1. tetragonal zircon BiVO4, pressure: 9 GPa: HSE06 hybrid DFT computed direct gap E_g,dir 3.255 eV
2. H1 Li1 (space group Fm-3m), -1% equibiaxial strain in (001): DFT (PBEsol) ε(0) 14; vs observed: unstrained H1 Li1 (Fm-3m): static permittivity 12.9 (298 K, 7Li isotope)
3. As2 Mn1 Ni1 Sr1 (space group I-4m2): DFT (PBEsol) magnetization M 0.6 μB/atom
4. Nb1 Si2 Ti1 (space group Fm-3m): DFT (PBEsol) ΔH_f -0.3 eV per atom
5. I1 Sc1 Te1, nanosheet: DFT (PBEsol) mean distance to the closest neighbouring atom 2.872 Å, vertical distance between the top and bottom atoms 3.428 Å, a 4.054 Å, ⟨d_NN⟩ (Sc site, 6-fold coordination) 2.904 Å
6. O10 P2 Sr1 V2 (space group Fdd2): PBE+U a 11.97 Å, lattice parameter b 16.23 Å, c 7.365 Å; vs observed: a = 12.008, b = 15.924, c = 7.207 Å (face-centered orthorhombic, powder X-ray diffraction, on the paper's own axes)
7. ordered EuHg0.5Cd0.5 (space group Fm-3m): DFT-LDA computed band gap 0.0 eV
8. ordered Ge0.25Si0.75O2 (space group Pmm2): DFT (PBEsol) mean atomic volume 8 Å3/atom
9. In1 S1, nanosheet, +6% in-plane biaxial strain: HSE06@PBE electron affinity 4.9 eV
10. alpha-CsSO2F (space group Pnma), -2% equibiaxial strain in (001): DFT (PBEsol) longest center-to-vertex distance in the F coordination polyhedron 1.752 Å, ε_zz (z normal to the (001) plane) 1.594 %
11. δ′-NbN (space group P63/mmc): r2SCAN meta-GGA (remark: without LO-TO splitting) highest phonon wavenumber at q = 0 (without LO–TO splitting) 664 1/cm
12. ordered Mg0.75Zn0.25O (space group P4/mmm): optB88-vdW mean atomic volume 10 Å3/atom